Simulation summary

We ran PBE+D3 on Hg2SSe [P3m1] and found that its volume is 27.8 Å³ per atom.

When LuLaRu6Si4 [P6/mmm] (at 3 GPa) is calculated with DFT-PBEsol, the volume is 15.7 Å³ per atom.

When Ti3Ta2VN6 [Amm2] is calculated with DFT-PBE, the volume is 9.9 Å³ per atom.

We ran MACE-MPA-0 (machine-learned potential) on CoNi3GeSi3 [Pm] (at 3 GPa) and found that its volume is 12.1 Å³ per atom.

When SrPbRu2O6 [I-42m] (+1% equibiaxial strain in (001)) is calculated with MACE-MPA-0 (machine-learned potential), the volume is 12.8 Å³ per atom.

We ran DFT-r2SCAN on Sc2InN3 [P-3m1] (uniaxial [0001] strain of +2%) and found that its volume is 11.9 Å³ per atom.

We ran EAM (force field) on TiTaAl6 [Cmmm] and found that its volume is 16.8 Å³ per atom.

When MgAgAs-type ScAuSn (uniaxial [001] strain of +3%) is calculated with DFT-PBE, the volume is 23.2 Å³ per atom. In the lab, unstrained ScAuSn (F-43m) shows a volume of 22.04 Å³/atom (diffraction).

We ran DFT-PBEsol on rock-salt NbC [Fm-3m] and found that its volume is 11.0 Å³ per atom. Experiment gives NbC (Fm-3m) a volume of 11.16 Å³/atom (diffraction).

We ran EAM (force field) on CoPtNi4Cu2 [P3m1] (P = 2.5 GPa) and found that its volume is 11.4 Å³ per atom.

We ran MACE-MPA-0 (machine-learned potential) on CoCuAl [Imma] (P = 8 GPa) and found that its volume is 12.0 Å³ per atom.

When cubic aluminum monophosphide is calculated with PET-OMAD-S+D3(BJ) (machine-learned potential), the volume is 20.0 Å³ per atom.